Crystal	Space group	System	Functional	Remark	Result	measured
monoclinic TaW₇	C2/m, no. 12	-	DFT (PBEsol)	-	shortest distance from W to its first shell of neighbours 2.717 Å; longest distance from W to its first shell of neighbours 2.761 Å	-
Sn3Zn3As4	P-42m	at 2 GPa	DFT (PBE)	-	change in volume -3.843 %	-
tetragonal GaInO₃	I4/mcm, no. 140	-	DFT (PBE)	-	volume 11.3 Å³/atom	GaInO3 (P63/mmc): volume 11.42 Å³/atom (diffraction)
orthorhombic CsLiO	Cmcm, no. 63	-	DFT (PBEsol)	-	hole mass (harmonic mean over directions) 3.129 m_e; shear modulus (Hill average) 4.68 GPa; Young's modulus (Hill average) 13.10 GPa; Poisson's ratio (Hill average) 0.400; longitudinal speed of sound in a polycrystal 2.870 km/s	-
orthorhombic boron nitride	Fmm2, no. 42	-1.2% isotropic strain within the (010) plane	r2SCAN+rVV10	-	volume 8.7 Å³/atom	unstrained BN (F-43m): volume 5.91 Å³/atom (diffraction)
β-cristobalite silica	Fd-3m, no. 227	-	HSEsol	-	calculated band gap 7.17 eV	SiO2 (quartz, P3121): band gap 9.0 eV (approximate)
tetragonal ordered CsTa₀.₅Nb₀.₅O₃	P4/mmm, no. 123	-	DFT-LDA	doubtful	mean electron effective mass 0.40 m_e	-
t-zirconium dioxide	-	-	DFT (PBE)	-	calculated band gap 4.05 eV	band gap 5.8 eV (tetragonal)
tetragonal ordered Sn₀.₀₆₂₅Si₀.₄₃₇₅Ge₀.₅	P-4m2, no. 115	under an applied pressure of 4 GPa	LAK	-	volume 22.0 Å³/atom	-
triclinic ordered Al₀.₅Ga₀.₅As	P1, no. 1	-	r2SCAN0	-	calculated band gap 2.68 eV	-
wurtzite aluminum nitride	P6₃mc, no. 186	+2.4% axial strain in the [11-20] direction	PET-OMat-S+D3(BJ) (machine-learned potential)	-	energy relative to the unstrained cell 5.895 meV/atom; uniaxial stress, positive in tension 7.288 GPa	-
CaOsO3	I4/mcm	-	SevenNet-l3i5 (machine-learned potential)	without LO-TO splitting	highest zone-center phonon frequency 720 cm-1	-
monoclinic LuO₇ScSi₂	C2, no. 5	-	mBJ	-	mean electron effective mass 4.71 m_e	-
delta-molybdenum mononitride	P6₃mc, no. 186	-1.2% isotropic strain within the (0001) plane	SevenNet-l3i5 (machine-learned potential)	-	volume 10.1 Å³/atom	unstrained MoN (P63mc): volume 10.01 Å³/atom (diffraction)
ordered W₀.₅Mo₀.₅O₃	-	2D form	HSE06@PBE	-	calculated band gap 3.07 eV	-
orthorhombic ordered In₀.₂₅Ga₀.₅Al₀.₂₅P	Amm2, no. 38	-3% biaxial (100) strain at constant perpendicular cell length	DFT (PBEsol)	doubtful	static dielectric constant 12.0	-
3C-silicon carbide	F-43m, no. 216	-	DFT (r2SCAN)	doubtful	Poisson's ratio (Hill average) 0.154; longitudinal speed of sound in a polycrystal 12.45 km/s	Poisson's ratio 0.14 (3C (β)), longitudinal speed of sound 11.2 km/s (cubic)
trigonal CGe₂Sn	P3m1, no. 156	-	vdW-DF	-	density of states within about 0.2 eV of the Fermi level 0.459 states/eV per atom; mean Fermi velocity 5.605 10⁵ m/s; elastic constant C11 130.1 GPa; elastic constant C12 43.53 GPa; elastic constant C13 4.43 GPa; elastic constant C33 40.64 GPa	-
rhombohedral indium(III) oxide	-	+2% biaxial (0001) strain at constant perpendicular cell length	DFT (PBEsol)	-	mean in-plane stress, positive in tension 7.921 GPa	-
SiGe5N8	Pm	+3% biaxial strain in the (001) plane	PET-OMAD-S (machine-learned potential)	-	volume 12.5 Å³/atom	-
AlOCl	-	sheet, on the lattice of VOCl	PBE+U	-	calculated smallest direct gap 5.648 eV	-
antiperovskite ClNa₃O	-	+1% isotropic strain within the (001) plane	DFT-LDA	-	volume 17.2 Å³/atom	unstrained ClNa3O (Pm-3m): volume 18.18 Å³/atom (diffraction)
orthorhombic Ge₈Ni₁₇Sr₅	Amm2, no. 38	-	DFT (PBE)	-	net magnetic moment 0.00 μB/atom	-
hexagonal As₃B₂Sb	P-6m2, no. 187	-	PBE+D3(BJ)	-	volume 20.8 Å³/atom	-